First-principles data

Compound, Symmetry, Case, Functional, Remark, Result, experimental value
calcite-type TiBO3, -, -, CHGNet 0.3.0 (machine-learned potential), -, average volume per atom 9.6 Å³/atom, volume 9.42 Å³/atom (diffraction)
WMo3N4, "P-6m2, No. 187", -, MACE-MPA-0 (machine-learned potential), without LO-TO splitting, highest optical phonon frequency at Γ 621 cm^-1, -
MoTe2, -, "nanosheet, biaxial in-plane strain ε = -1%", PBE, -, strain energy 2.368 meV atom⁻¹; average in-plane stress (tensile positive) -1.053 N/m, -
GePb4C4Sn, "Imm2, No. 44", -, MACE-MPA-0 (machine-learned potential), -, average volume per atom 20.4 Å³/atom, -
orthorhombic MgGeN2, Pna21, +3% biaxial strain in the (001) plane, PBE0@PBE, -, calculated band gap 4.21 eV, "MgGeN2 (Pna21): band gap 4.28 eV (film, optical transmittance)"
MgAl2, "Fd-3m, No. 227", -, MACE-MPA-0 (machine-learned potential), -, lowest Γ-point phonon frequency excluding acoustic modes (imaginary reported as negative) 113.0 cm^-1, -
SnGe5N8, "R-3m, No. 166", -, PBE0, -, calculated minimum direct energy gap 3.644 eV, -
Li2SrGa2, I4/mmm, +1% biaxial strain in the (001) plane, PBEsol, -, cell length a 4.843 Å; unit-cell parameter c 9.232 Å; D_calc 3.696 g/cm3; average nearest-neighbor distance 2.697 Å; distance from Ga to its farthest first-shell neighbor 2.661 Å; out-of-plane strain normal to (001) -0.590 %, -
alpha-Ge3N4, -, -, PBEsol, -, average volume per atom 12.4 Å³/atom, -
SnSe2, "Pa-3, No. 205", -, PBE+D3(BJ), -, average volume per atom 25.0 Å³/atom, SnSe2 (P-3m1): volume 25.74 Å³/atom (diffraction)
GaAlAsBi, "Pmm2, No. 25", -, PBEsol0, "doubtful: the k-mesh, or the interpolation on it, may be too coarse", calculated band gap 0.59 eV, -
AlB2-type ThAl2, -, +1.2% axial strain in the [0001] direction, MACE-MPA-0 (machine-learned potential), -, lowest Γ-point phonon frequency excluding acoustic modes (imaginary reported as negative) 140.1 cm^-1, -
In2PAs, "P-4m2, No. 115", +2.25% isotropic strain within the (001) plane, GFN1-xTB (tight binding), without LO-TO splitting, highest optical phonon frequency at Γ 320 cm^-1, -
Sc2BiAlO6, "R3, No. 146", lattice parameters set to Sc2InAlO6 values, HSE06, -, calculated band gap 4.00 eV, -
TaMo, "Cmmm, No. 65", +0.75% isotropic strain within the (100) plane, PET-OMat-S (machine-learned potential), -, strain energy 1.888 meV atom⁻¹; average in-plane stress (σxx + σyy)/2 (tensile > 0) 2.397 GPa, -
wurtzite ZnSe, "P6_3mc, No. 186", +2% isotropic strain within the (0001) plane, PET-MAD-S 1.6 (machine-learned potential), -, average volume per atom 23.4 Å³/atom, unstrained ZnSe (P63mc): volume 22.39 Å³/atom (diffraction)